First-principles data

- triclinic Cd(H2PO3)2·H2O [#2]: HSE06 calculated band gap 7.0 eV
- orthorhombic Zn5Al7 [#25]: r²SCAN bulk modulus 90 GPa
- tetragonal cadmium diphosphide: HSE06 calculated least direct gap 2.30 eV, calculated band gap with spin-orbit coupling 2.13 eV; vs experimental value: band gap 2.02 eV (single crystal, 293 K)
- rhombohedral Cs2AgAl3F12 [#166]: r²SCAN+rVV10 density 4.38 g/cm³, energy above competing phases -18 meV/atom, cohesive energy 4.95 eV/atom
- orthorhombic BaPdGe2 [#63]: r²SCAN shear modulus 30 GPa, Young's modulus 79 GPa
- (001) tetragonal Ta5B2P surface [#140]: r²SCAN adsorption energy of H by r2SCAN -1.27 eV
- cubic titanium(IV) carbonate [#205]: r²SCAN bulk modulus 60 GPa
- triclinic Sr8Y3Cu8BeNb4O32 [#1]: r²SCAN+U formation energy -2.6 eV/atom
- (010) orthorhombic Pt3Sb2 surface [#72]: r²SCAN work function 4.6 eV
- Ca2TiPt7P3 [I-4m2]: r²SCAN shear modulus 55 GPa, Young's modulus 149 GPa
- Y3CBi [Pm-3m], (210) surface: r²SCAN surface energy 1.0 J/m2
- tetragonal Tl2SbSe [#123]: r²SCAN+rVV10 bulk modulus 51 GPa
- hexagonal Zr4GaC3 [#194]: r²SCAN volume 15 Å³/atom
- (110) chalcopyrite magnesium germanium diphosphide surface: DD-RSH-CAM, as a correction to r²SCAN electron affinity by DD-RSH-CAM 3.59 eV, ionisation energy by DD-RSH-CAM at the most stable face 5.82 eV
- (110) chalcopyrite zinc germanium diarsenide surface: the study of adsorption in HSE06+D4 (starting from r²SCAN+rVV10's structures) adsorption energy of O by HSE06+D4 1.01 eV, adsorption energy of S by HSE06+D4 -0.18 eV, adsorption energy of O less that of S by HSE06+D4 1.189 eV
- tetragonal ThPd5Al2 [#139]: r²SCAN volume 16 Å³/atom
- ramsdellite-type titanium(IV) oxide: HSE06 calculated least direct gap 4.32 eV; vs experimental value: TiO2 (anatase, I41/amd): smallest direct gap 3.5 eV
- rhombohedral TlSbO3 [#148]: HSE06 least vertical distance from the electrons' band to the next, near its edge, in HSE06, up to 5 eV 1.41 eV
- triclinic Rb8Li8Mg7CrO16 [#1]: HSE06 calculated band gap 2.5 eV
- La4SnBi2 [I-42d]: r²SCAN+rVV10 formation energy -1.1 eV/atom
- ZnIn2GeN4 [I-42m], Fe on Ge's site: r²SCAN, against HSE06's band edges defect's donor level, below the conduction-band bottom 0.52 eV, defect's acceptor level, above the valence-band top 1.41 eV, defect's deepest level, from the nearer band edge 0.70 eV
- (001) tetragonal GdRuIn5 surface [#123]: r²SCAN (remark: on the GdIn side of (001), O next to Gd, H to Gd and In) barrier to splitting adsorbed H2O in r2SCAN 0.83 eV, energy of H2O's fragments side by side in r2SCAN -1.15 eV, transition-state energy for splitting H2O in r2SCAN -0.049 eV
- chalcopyrite-type zinc silicon diphosphide: the study of doping limits (r²SCAN, against HSE06's band edges) n-type doping limit below the conduction-band bottom -0.065 eV, p-type doping limit above the valence-band top -0.08 eV
- rhombohedral nickel(II) perchlorate [#148], scheme: MBD-FI, parts: layers: HSE06 without dispersion (on r²SCAN+U+rVV10's structures) exfoliation energy in HSE06 without a dispersion term -5.3 meV/Å²
- trigonal Fe4CoSi [#156]: r²SCAN shear modulus 79 GPa, Young's modulus 207 GPa
- MoRh2 [Pnma], (113) surface: r²SCAN work function 4.8 eV
- cubic La3Sb5O12 [#217], Fe_Sb center: r²SCAN, against HSE06's band edges defect's donor level, below the conduction-band bottom 3.68 eV, defect's acceptor level, above the valence-band top 1.77 eV, defect's deepest level, from the nearer band edge 1.77 eV
- Hf3TaN2 [P63/mmc], neutral N vacancy, N-rich: r²SCAN formation energy 3.9 eV
- hexagonal NaCuTe [#194]: r²SCAN bulk modulus 36 GPa
- Cd4BeTe5 [I-4]: G0W0 with spin-orbit coupling calculated band gap 2.0 eV
- tetragonal SrMg9Au2 [#141]: r²SCAN density 4.26 g/cm³, energy above competing phases 16 meV/atom, cohesive energy 2.31 eV/atom, states at Fermi level 0.46 per eV per atom
- orthorhombic rubidium platinocyanide [#74]: HSE06 (remark: relaxed again to an a axis 8% longer than its try's, with a line 68% as strong at 2267 cm⁻¹) strongest Raman line above 50 cm⁻¹ in HSE06 61 cm⁻¹